Computed values

Gadox (Gd2O2S) | r²SCAN | largest on-site spin moment: 6.861 Bohr magnetons [lab value: ordered moment = 6.78 μB (powder, for Gd, 1.8 K, magnetisation plateau above 12 T)]
LiLu2RuO6 (P2_1/c), uniaxial strain ∥ [010]: -0.8% | HSE | largest on-site spin moment: 1.838 Bohr magnetons | strain energy Es: 0.378 meV atom⁻¹ | uniaxial stress σ (positive in tension): -1.363 GPa
BaRhAsO6 (P312) | GGA-PBEsol | largest on-site spin moment: 0.891 Bohr magnetons
Ba2SrMn2O8 (R-3m), (0001) biaxial strain, ε = -0.75% | r²SCAN | largest on-site spin moment: 1.537 Bohr magnetons | strain energy Es: 0.728 meV atom⁻¹ | avg. in-plane stress (+ = tension): -1.039 GPa
Sr2LaFeO6 (Fm-3m) | r²SCAN (remark: not the ground state) | largest on-site spin moment: 2.569 Bohr magnetons
FeAuF6 (R-3), +0.8% biaxial strain in the (10-10) plane | GGA-PBEsol | largest on-site spin moment: 3.474 Bohr magnetons | strain energy Es: 0.284 meV atom⁻¹ | avg. in-plane stress (+ = tension): 0.388 GPa
MgVO3 (Cmcm), uniaxial strain ∥ [001]: -2% | HSE | largest on-site spin moment: 0.783 Bohr magnetons | strain energy Es: 3.813 meV atom⁻¹ | uniaxial stress σ (positive in tension): -4.424 GPa
Cu2NiSiO4 (P2/m) | GGA-PBEsol | largest on-site spin moment: 1.511 Bohr magnetons